DFT results

HSE06+D3 predicts that PbHgB4C16N16 (P-3m1) has a calculated lowest direct bandgap of 6.04 eV, a calculated energy gap including spin-orbit interaction of 5.64 eV, a volumetric mass density of 2.20 g/cc and an energy above the convex hull of competing phases of 674 meV atom⁻¹.
hybrid DFT (HSE06) predicts that monoclinic Sr2CdWO6 has a calculated lowest direct bandgap of 4.76 eV and a calculated energy gap including spin-orbit interaction of 4.56 eV.
hybrid DFT (HSE06) predicts that BaAg2SiSe4 (I-42m, tetragonal) has a calculated lowest direct bandgap of 1.86 eV and a calculated energy gap including spin-orbit interaction of 1.22 eV. Measurements on it find a band gap of 1.83 eV (tetragonal).
hybrid DFT (HSE06) gives ZrSnO4 (P2/c) a calculated lowest direct bandgap of 5.45 eV and a calculated energy gap including spin-orbit interaction of 5.29 eV.
hybrid DFT (HSE06) gives InO(OH) (indium oxyhydroxide) (Pmn21, orthorhombic) a calculated lowest direct bandgap of 3.56 eV, a calculated energy gap including spin-orbit interaction of 3.56 eV, a volumetric mass density of 6.12 g/cc and an energy above the convex hull of competing phases of 6 meV atom⁻¹. In the lab, it shows an optical gap of 3.7 eV (at an unstated temperature, by diffuse reflectance, on a powder) and a density of 6.25 g/cm³ (X-ray density).
hybrid DFT (HSE06) predicts that AgGaSeS (Cc, monoclinic) has a calculated lowest direct bandgap of 1.85 eV and a calculated energy gap including spin-orbit interaction of 1.83 eV. Measurements on AgGaSeS (alloy, I-42d) find a band gap of 2.33 eV (nanostructure, UV-vis absorption edge extrapolation).
hybrid DFT (HSE06) gives GaSe2 (P-1, triclinic) a calculated lowest direct bandgap of 1.34 eV and a calculated energy gap including spin-orbit interaction of 1.33 eV.
hybrid DFT (HSE06) gives Sr3GeO (Pnma, orthorhombic) a calculated lowest direct bandgap of 0.73 eV and a calculated energy gap including spin-orbit interaction of 0.69 eV.
hybrid DFT (HSE06) predicts that Cd2Si2AsP3 (P-4, tetragonal) has a calculated lowest direct bandgap of 1.88 eV.
DFT (PBEsol) predicts that ZnAu2O4 (I41/amd, tetragonal) has a calculated lowest direct bandgap of 1.40 eV.
r2SCANh gives ZnMnSi2O6 (P21/c, monoclinic) a calculated lowest direct bandgap of 3.96 eV, a volumetric mass density of 4.15 g/cc and an energy above the convex hull of competing phases of 20 meV atom⁻¹.
hybrid DFT (HSE06) gives Bi2FeO6 (P321, trigonal) a calculated lowest direct bandgap of 0.85 eV.